## Sn2GeSi5 in #8, +2.4% uniaxial strain along [001]
GGA-PBEsol results
a-axis lattice constant: 8.022 angstrom
lattice constant b: 8.078 angstrom
unit-cell edge length c: 5.880 angstrom
ρ: 3.926 g/cm^3
mean nearest-neighbour distance: 2.450 angstrom
distance from tin to the closest atom in its first coordination shell: 2.560 angstrom

## BaTiGe in P4/nmm, -1.6% biaxial strain in the (001) plane
r²SCAN results
a-axis lattice constant: 4.234 angstrom
unit-cell edge length c: 10.70 angstrom
ρ: 4.463 g/cm^3
mean nearest-neighbour distance: 2.880 angstrom
distance from titanium to the closest atom in its first coordination shell: 2.609 angstrom
longest Ti bond length in the first coordination shell: 2.609 angstrom

## Mg6ZnO7 in R-3m
GGA-PBEsol results
a-axis lattice constant: 2.987 angstrom
unit-cell edge length c: 51.13 angstrom
ρ: 4.076 g/cm^3
mean nearest-neighbour distance: 2.107 angstrom

## Ni9Fe2Mn in #123, +2.25% biaxial strain in the (001) plane
GGA-PBEsol results
a-axis lattice constant: 3.575 angstrom
unit-cell edge length c: 10.22 angstrom
ρ: 8.835 g/cm^3
mean nearest-neighbour distance: 2.457 angstrom
distance from manganese to the closest atom in its first coordination shell: 2.494 angstrom
longest Mn bond length in the first coordination shell: 2.528 angstrom

## RuCoSi4 in R-3m
GGA-PBE results
a-axis lattice constant: 3.758 angstrom
unit-cell edge length c: 20.55 angstrom
ρ: 5.398 g/cm^3
mean nearest-neighbour distance: 2.324 angstrom
distance from cobalt to the closest atom in its first coordination shell: 2.272 angstrom
longest Co bond length in the first coordination shell: 2.335 angstrom

## PtCo3Fe4 in #65
GGA-PBE results
a-axis lattice constant: 5.847 angstrom
lattice constant b: 11.61 angstrom
unit-cell edge length c: 2.867 angstrom
ρ: 10.16 g/cm^3
mean nearest-neighbour distance: 2.475 angstrom
distance from cobalt to the closest atom in its first coordination shell: 2.448 angstrom

## Na2WMn3O8 in C2/c
PBE+U results
a-axis lattice constant: 11.05 angstrom
lattice constant b: 6.283 angstrom
unit-cell edge length c: 11.12 angstrom
lattice angle β of the conventional cell: 108.2 degrees

## In2Ba2O5 in #46, -1% uniaxial strain along [100]
GGA-PBEsol results
a-axis lattice constant: 16.36 angstrom
lattice constant b: 6.170 angstrom
unit-cell edge length c: 5.978 angstrom
ρ: 6.431 g/cm^3
mean nearest-neighbour distance: 2.209 angstrom
distance from indium to the closest atom in its first coordination shell: 2.039 angstrom
observed: In2Ba2O5 (Ima2): a = 16.754, b = 6.105, c = 5.973 Å (diffraction, on the paper's own axes)

## Ni3Ru7 in #38, -0.8% biaxial strain in the (100) plane
GGA-PBE results
a-axis lattice constant: 4.269 angstrom
lattice constant b: 2.669 angstrom
unit-cell edge length c: 22.56 angstrom
ρ: 11.42 g/cm^3
mean nearest-neighbour distance: 2.566 angstrom
distance from nickel to the closest atom in its first coordination shell: 2.480 angstrom

## GaAlO3 in #161, +0.5% uniaxial strain along [0001]
GGA-PBEsol results
a-axis lattice constant: 4.888 angstrom
unit-cell edge length c: 13.27 angstrom
ρ: 5.249 g/cm^3
mean nearest-neighbour distance: 1.887 angstrom
distance from oxygen to the closest atom in its first coordination shell: 1.879 angstrom
longest O bond length in the first coordination shell: 2.094 angstrom

## NbHf2ZrN4 in #65, -2.4% uniaxial strain along [010]
GGA-PBEsol results
a-axis lattice constant: 6.360 angstrom
lattice constant b: 8.751 angstrom
unit-cell edge length c: 3.177 angstrom
ρ: 11.21 g/cm^3
mean nearest-neighbour distance: 2.186 angstrom
distance from hafnium to the closest atom in its first coordination shell: 2.188 angstrom

## YLaGeI2 in #160, +2% biaxial strain in the (0001) plane
PBE+D3(BJ) results
a-axis lattice constant: 4.394 angstrom
unit-cell edge length c: 31.28 angstrom
ρ: 5.279 g/cm^3
mean nearest-neighbour distance: 3.079 angstrom
distance from lanthanum to the closest atom in its first coordination shell: 3.032 angstrom
longest La bond length in the first coordination shell: 3.283 angstrom

## TaBiSr2O6 in #38, -1% biaxial strain in the (010) plane
GGA-PBEsol results
a-axis lattice constant: 8.092 angstrom
lattice constant b: 6.226 angstrom
unit-cell edge length c: 6.457 angstrom
ρ: 6.750 g/cm^3
mean nearest-neighbour distance: 2.087 angstrom
distance from bismuth to the closest atom in its first coordination shell: 2.219 angstrom

## Al3PAs2 in #156
GGA-PBE results
a-axis lattice constant: 3.999 angstrom
unit-cell edge length c: 19.59 angstrom
ρ: 3.204 g/cm^3
mean nearest-neighbour distance: 2.431 angstrom
distance from phosphorus to the closest atom in its first coordination shell: 2.387 angstrom
longest P bond length in the first coordination shell: 2.426 angstrom

## Hf2LaKO6 in #123, at 6 GPa
GGA-PBEsol results
a-axis lattice constant: 4.018 angstrom
unit-cell edge length c: 8.150 angstrom
ρ: 7.963 g/cm^3
mean nearest-neighbour distance: 2.174 angstrom
distance from hafnium to the closest atom in its first coordination shell: 2.012 angstrom
longest Hf bond length in the first coordination shell: 2.063 angstrom

## Pd2Co5Ni in #156, +1.5% biaxial strain in the (0001) plane
LDA results
a-axis lattice constant: 2.572 angstrom
unit-cell edge length c: 16.00 angstrom
ρ: 10.26 g/cm^3
mean nearest-neighbour distance: 2.434 angstrom
distance from cobalt to the closest atom in its first coordination shell: 2.379 angstrom
longest Co bond length in the first coordination shell: 2.572 angstrom

## AlBN2 in #156, -3% biaxial strain in the (0001) plane
GGA-PBEsol results
a-axis lattice constant: 2.766 angstrom
unit-cell edge length c: 4.718 angstrom
ρ: 3.497 g/cm^3
mean nearest-neighbour distance: 1.624 angstrom
distance from nitrogen to the closest atom in its first coordination shell: 1.518 angstrom
longest N bond length in the first coordination shell: 1.889 angstrom

## tetragonal RuSrO3 in #140
GGA-PBE results
a-axis lattice constant: 5.559 angstrom
unit-cell edge length c: 8.046 angstrom
ρ: 6.322 g/cm^3
mean nearest-neighbour distance: 2.116 angstrom
shortest Ru–X distance (X any atom): 2.000 angstrom
observed: RuSrO3 (orthorhombic, Pnma): density 6.484 g/cm³

## SnZnCs6S6 in #8
GGA-PBEsol results
a-axis lattice constant: 9.154 angstrom
lattice constant b: 13.68 angstrom
unit-cell edge length c: 8.175 angstrom
ρ: 3.929 g/cm^3
mean nearest-neighbour distance: 2.778 angstrom
lattice angle β of the conventional cell: 104.2 degrees

## dhcp Co
GGA-PBEsol results
a-axis lattice constant: 2.451 angstrom
unit-cell edge length c: 7.950 angstrom
ρ: 9.460 g/cm^3
mean nearest-neighbour distance: 2.440 angstrom
observed: Co (α, hcp, P63/mmc): density 8.9 g/cm³ (293 K)

## Si5C2Ge3 in #119
GGA-PBEsol results
a-axis lattice constant: 3.579 angstrom
unit-cell edge length c: 25.14 angstrom
ρ: 3.944 g/cm^3
mean nearest-neighbour distance: 2.162 angstrom

## Mg2SnSiN4 in C2, +2.4% biaxial strain in the (001) plane
r²SCAN results
a-axis lattice constant: 10.31 angstrom
lattice constant b: 4.815 angstrom
unit-cell edge length c: 9.085 angstrom
ρ: 4.180 g/cm^3
mean nearest-neighbour distance: 1.906 angstrom
distance from magnesium to the closest atom in its first coordination shell: 2.082 angstrom

## Cd5S2Se2Te in #44
GGA-PBEsol results
a-axis lattice constant: 4.289 angstrom
lattice constant b: 21.51 angstrom
unit-cell edge length c: 6.034 angstrom
ρ: 5.439 g/cm^3
mean nearest-neighbour distance: 2.587 angstrom

## NbW2Mo2Si10 in Fmmm, -0.8% biaxial strain in the (100) plane
GGA-PBEsol results
a-axis lattice constant: 4.552 angstrom
lattice constant b: 7.824 angstrom
unit-cell edge length c: 22.50 angstrom
ρ: 7.735 g/cm^3
mean nearest-neighbour distance: 2.590 angstrom
distance from molybdenum to the closest atom in its first coordination shell: 2.579 angstrom